crystal & symmetry & theory & remark & result & experiment \\
\hline
Sr3Fe2O5Cl2 & I4/mmm & DFT (PBE) & - & maximum atomic magnetic moment μ$_{max}$ 3.29 μ_B; saturation magnetization 0.00 T; energy advantage of parallel spin alignment over the best alternative arrangement -295 meV per magnetic atom & ordered moment 4.4 μB (for Fe, neutron powder diffraction at low temperature) \\
rhombohedral Fe$_{3}$ZnN & R-3m & r2SCAN meta-GGA & the magnetic order is undecided & maximum atomic magnetic moment μ$_{max}$ 2.38 μ_B; saturation magnetization 0.00 T; magnitude of the spin polarisation P at the Fermi energy 0.0 %; energy advantage of parallel spin alignment over the best alternative arrangement -3 meV per magnetic atom & Fe3ZnN (Pm-3m): saturation moment per atom 0.9576 μB (5 K, magnetometry) \\
triclinic Cu$_{3}$Mn$_{2}$O$_{3}$F$_{3}$ & P1 & r2SCAN meta-GGA & - & maximum atomic magnetic moment μ$_{max}$ 3.99 μ_B; saturation magnetization 0.71 T; magnitude of the spin polarisation P at the Fermi energy 100 %; energy advantage of parallel spin alignment over the best alternative arrangement 10 meV per magnetic atom & - \\
orthorhombic europium arsenate & Cmcm & r2SCAN meta-GGA & - & maximum atomic magnetic moment μ$_{max}$ 5.96 μ_B; saturation magnetization 0.79 T; energy advantage of parallel spin alignment over the best alternative arrangement 2 meV per magnetic atom & - \\
orthorhombic perovskite iron(II) titanate & - & r2SCAN+U & - & maximum atomic magnetic moment μ$_{max}$ 3.45 μ_B; saturation magnetization 0.00 T; energy advantage of parallel spin alignment over the best alternative arrangement -17 meV per magnetic atom & FeTiO3 (R-3): ordered moment 4 μB (for Fe, approximate, neutron diffraction) \\
tetragonal Ho$_{2}$NiPt$_{7}$ & P4/mmm & r2SCAN meta-GGA & 4f moments left out; the magnetic order is undecided & maximum atomic magnetic moment μ$_{max}$ 1.25 μ_B; saturation magnetization 0.00 T; magnitude of the spin polarisation P at the Fermi energy 0.0 %; energy advantage of parallel spin alignment over the best alternative arrangement -5 meV per magnetic atom & - \\
cubic CePdF$_{6}$ & Fm-3m & r2SCAN meta-GGA & the magnetic order is undecided & maximum atomic magnetic moment μ$_{max}$ 1.38 μ_B; saturation magnetization 0.15 T; energy advantage of parallel spin alignment over the best alternative arrangement 0.0 meV per magnetic atom & - \\
tetragonal LuV$_{2}$Ga$_{4}$ & I4/mmm & r2SCAN meta-GGA & - & maximum atomic magnetic moment μ$_{max}$ 1.64 μ_B; saturation magnetization 0.00 T; magnitude of the spin polarisation P at the Fermi energy 0.0 %; energy advantage of parallel spin alignment over the best alternative arrangement -126.5 meV per magnetic atom & - \\
MnO2 & P-3m1 & DFT (PBE) & - & maximum atomic magnetic moment μ$_{max}$ 2.26 μ_B; saturation magnetization 0.00 T; energy advantage of parallel spin alignment over the best alternative arrangement -63 meV per magnetic atom & MnO2 (rutile, P42/mnm): ordered moment 2.34 μB (for Mn, neutron scattering) \\
monoclinic CuSbF$_{5}$ & P2$_{1}$ & r2SCAN meta-GGA & - & maximum atomic magnetic moment μ$_{max}$ 0.74 μ_B; saturation magnetization 0.00 T; energy advantage of parallel spin alignment over the best alternative arrangement -36 meV per magnetic atom & - \\
Y2NiCrO6 & P21/c & r2SCAN+U & - & maximum atomic magnetic moment μ$_{max}$ 1.67 μ_B; saturation magnetization 0.00 T; energy advantage of parallel spin alignment over the best alternative arrangement -7.2 meV per magnetic atom & - \\
hexagonal NiMnS$_{2}$ & P6$_{3}$mc & HSE06 hybrid DFT & - & maximum atomic magnetic moment μ$_{max}$ 4.37 μ_B; saturation magnetization 0.55 T; energy advantage of parallel spin alignment over the best alternative arrangement 31 meV per magnetic atom & - \\
LiCr2O4 & P21/c & r2SCAN meta-GGA & - & maximum atomic magnetic moment μ$_{max}$ 2.04 μ_B; saturation magnetization 0.00 T; magnitude of the spin polarisation P at the Fermi energy 0.0 %; energy advantage of parallel spin alignment over the best alternative arrangement -6 meV per magnetic atom & - \\
tetragonal rubidium tetrafluoromanganate(II) & I4/mmm & r2SCAN+rVV10 & - & maximum atomic magnetic moment μ$_{max}$ 4.20 μ_B; saturation magnetization 0.00 T; energy advantage of parallel spin alignment over the best alternative arrangement -36 meV per magnetic atom & - \\
monoclinic Sc$_{5}$MnSi$_{4}$ & C2/m & DFT (PBE) & - & maximum atomic magnetic moment μ$_{max}$ 2.05 μ_B; saturation magnetization 0.00 T; magnitude of the spin polarisation P at the Fermi energy 0.0 %; energy advantage of parallel spin alignment over the best alternative arrangement -36 meV per magnetic atom & - \\
monoclinic RbCr$_{2}$RuO$_{8}$ & C2/m & r2SCAN meta-GGA & - & maximum atomic magnetic moment μ$_{max}$ 0.67 μ_B; saturation magnetization 0.00 T; energy advantage of parallel spin alignment over the best alternative arrangement -2 meV per magnetic atom & - \\
hexagonal manganese sulfide & P6$_{3}$mc & HSE06 hybrid DFT & - & maximum atomic magnetic moment μ$_{max}$ 4.31 μ_B; saturation magnetization 0.00 T; energy advantage of parallel spin alignment over the best alternative arrangement -110 meV per magnetic atom & ordered moment 5 μB (wurtzite, for Mn) \\
cubic Cs$_{2}$PaUO$_{6}$ & Fm-3m & HSE06 hybrid DFT & - & maximum atomic magnetic moment μ$_{max}$ 0.91 μ_B; saturation magnetization 0.07 T; energy advantage of parallel spin alignment over the best alternative arrangement 0.0 meV per magnetic atom & - \\
YMn₇O₁₂ (yttrium manganese oxide) & Im3̄ & r2SCAN meta-GGA & - & maximum atomic magnetic moment μ$_{max}$ 3.43 μ_B; saturation magnetization 1.61 T; magnitude of the spin polarisation P at the Fermi energy 100 %; energy advantage of parallel spin alignment over the best alternative arrangement 48.5 meV per magnetic atom & - \\
cubic Fe$_{3}$Rh & Fm-3m & DFT (PBE) & - & maximum atomic magnetic moment μ$_{max}$ 2.91 μ_B; saturation magnetization 2.12 T; magnitude of the spin polarisation P at the Fermi energy 26 %; energy advantage of parallel spin alignment over the best alternative arrangement 103 meV per magnetic atom & Fe0.75Rh0.25 (alloy): saturation moment per atom 2.39 μB (0 K) \\
LiFe2As2 & P21 & r2SCAN meta-GGA & - & maximum atomic magnetic moment μ$_{max}$ 2.97 μ_B; saturation magnetization 0.00 T; magnitude of the spin polarisation P at the Fermi energy 0.0 %; energy advantage of parallel spin alignment over the best alternative arrangement -197 meV per magnetic atom & - \\
monoclinic Cs$_{2}$CrI$_{4}$ & P2$_{1}$/m & r2SCAN+rVV10 & the magnetic order is undecided & maximum atomic magnetic moment μ$_{max}$ 3.58 μ_B; saturation magnetization 0.14 T; energy advantage of parallel spin alignment over the best alternative arrangement 0.0 meV per magnetic atom & - \\
Sr2CuO2I2 & I4/mmm & r2SCAN+rVV10 & - & maximum atomic magnetic moment μ$_{max}$ 0.50 μ_B; saturation magnetization 0.00 T; energy advantage of parallel spin alignment over the best alternative arrangement -75 meV per magnetic atom & - \\
hexagonal CrPS$_{3}$ & P6$_{3}$ & DFT (PBE) & - & maximum atomic magnetic moment μ$_{max}$ 2.53 μ_B; saturation magnetization 0.00 T; energy advantage of parallel spin alignment over the best alternative arrangement -32 meV per magnetic atom & - \\
KTcO(PO4) & Pnma & r2SCAN meta-GGA & - & maximum atomic magnetic moment μ$_{max}$ 1.29 μ_B; saturation magnetization 0.00 T; energy advantage of parallel spin alignment over the best alternative arrangement -418 meV per magnetic atom & - \\
hexagonal Li$_{2}$Sc & P6/mmm & DFT (PBE) & - & maximum atomic magnetic moment μ$_{max}$ 0.34 μ_B; saturation magnetization 0.11 T; magnitude of the spin polarisation P at the Fermi energy 11 %; energy advantage of parallel spin alignment over the best alternative arrangement 4 meV per magnetic atom & - \\
orthorhombic Li$_{2}$MnCl$_{4}$ & Imma & r2SCAN+U+rVV10 & - & maximum atomic magnetic moment μ$_{max}$ 4.48 μ_B; saturation magnetization 0.00 T; energy advantage of parallel spin alignment over the best alternative arrangement -1 meV per magnetic atom & - \\
triclinic Cr$_{2}$F$_{9}$ & P1 & r2SCANh & - & maximum atomic magnetic moment μ$_{max}$ 1.46 μ_B; saturation magnetization 0.25 T & - \\
stannite-type copper cobalt tin selenide & - & r2SCAN+rVV10 & - & maximum atomic magnetic moment μ$_{max}$ 2.26 μ_B; saturation magnetization 0.00 T; energy advantage of parallel spin alignment over the best alternative arrangement -28 meV per magnetic atom & - \\
tetragonal HgBeCrF$_{4}$ & P4/n & r2SCAN meta-GGA & - & maximum atomic magnetic moment μ$_{max}$ 2.88 μ_B; saturation magnetization 0.00 T; energy advantage of parallel spin alignment over the best alternative arrangement -125 meV per magnetic atom & - \\
tetragonal KNiBr$_{3}$ & I4/mcm & r2SCAN+rVV10 & - & maximum atomic magnetic moment μ$_{max}$ 1.45 μ_B; saturation magnetization 0.00 T; energy advantage of parallel spin alignment over the best alternative arrangement -195 meV per magnetic atom & - \\
tetragonal Dy$_{2}$CuO$_{4}$ & I4/mmm & r2SCAN meta-GGA & 4f moments left out & maximum atomic magnetic moment μ$_{max}$ 0.48 μ_B; saturation magnetization 0.00 T; energy advantage of parallel spin alignment over the best alternative arrangement -49 meV per magnetic atom & - \\